Crystal & Symmetry & System & measured & Functional & Result \\
\hline
Hf2B3C & Imm2, orthorhombic & - & - & DFT (PBEsol) & elastic Debye temperature 631.6 K \\
ordered W0.5Mo0.5Ru2Ag & Amm2, orthorhombic & - & - & LAK & calculated band gap 0.00 eV \\
GaAl4N2Sb3 & I-4m2 & - & - & SG4 & volume 19.2 Å³/atom \\
Ag2CuAl9 & P-3m1 & - & - & r2SCAN meta-GGA & volume 15.9 Å³/atom \\
Ru4Al3Ge & Im-3m, cubic & - & - & vdW-DF3-opt1 & volume 13.3 Å³/atom \\
MgCdZnO3 & P3m1, trigonal & +0.75% [1-100] uniaxial strain & - & r2SCAN meta-GGA & calculated band gap 0.98 eV \\
ordered Ta1.5Nb0.5WCu & Pmm2, orthorhombic & - & - & DFT (PBEsol) & calculated band gap 0.00 eV \\
NaCuSe & Cmcm & at 6 GPa & NaCuSe (P4/nmm) at ambient pressure: volume = 19.11 Å³/atom (diffraction) & DFT (PBEsol) & volume 18.0 Å³/atom \\